Simulation summary

Task: estimate the PBE+D3(BJ) result for cadmium chloride (space group R-3m, #166) (-2% axial strain in the [11-20] direction).
Answer: lowest optical phonon frequency at Γ (imaginary shown as negative) 125.7 1/cm, average high-frequency dielectric constant 3.476 and zero-frequency electronic refractive index (directional average) 1.864
Experiment gives unstrained CdCl2 (R-3m) a refractive index of 1.85 (at 589 nm, middle principal value).

Q: What does PBE give for cubic perovskite potassium zinc fluoride (space group Pm-3m, #221)?
A: The lowest optical phonon frequency at Γ (imaginary shown as negative) is 115.5 1/cm, the average high-frequency dielectric constant is 2.352, the zero-frequency electronic refractive index (directional average) is 1.534 and the optical anisotropy Δn (ne − no) is 0.000.
In the lab, it shows an electronic permittivity of 2.17 (single crystal, infrared reflectivity at room temperature) and a refractive index of 1.53 (at 589 nm).

Task: estimate the MACE-MPA-0 (machine-learned potential) result for LaMoGe3 (space group P63/mmc, #194).
Answer: lowest optical phonon frequency at Γ (imaginary shown as negative) 61.02 1/cm

Q: What does MACE-MPA-0+D3(BJ) (machine-learned potential) give for Zn4Se3Te (space group Cm)?
A: The lowest optical phonon frequency at Γ (imaginary shown as negative) is 43.25 1/cm.

Q: What does PET-MAD-S 1.6 (machine-learned potential) give for BaHg2Si2Se7 (space group Pc, #7)?
A: The lowest optical phonon frequency at Γ (imaginary shown as negative) is 14.74 1/cm.

Q: What does PBEsol give for B1 barium telluride (+3.6% axial strain in the [001] direction)?
A: The lowest optical phonon frequency at Γ (imaginary shown as negative) is 68.07 1/cm, the average high-frequency dielectric constant is 6.180 and the zero-frequency electronic refractive index (directional average) is 2.486.
Experiment gives unstrained BaTe (cubic, Fm-3m) a refractive index of 2.44 (at 589 nm, 298 K). Experiment gives unstrained BaTe (rock-salt, Fm-3m) an electronic permittivity of 5.66.

Task: estimate the PBEsol result for CsSnI2Br perovskite (space group P4/mmm, #123) (+0.75% axial strain in the [100] direction).
Answer: lowest optical phonon frequency at Γ (imaginary shown as negative) -67.70 1/cm

Q: What does MACE-MPA-0 (machine-learned potential) give for TaNb7C8 (space group P2/m, #10)?
A: The lowest optical phonon frequency at Γ (imaginary shown as negative) is 95.79 1/cm.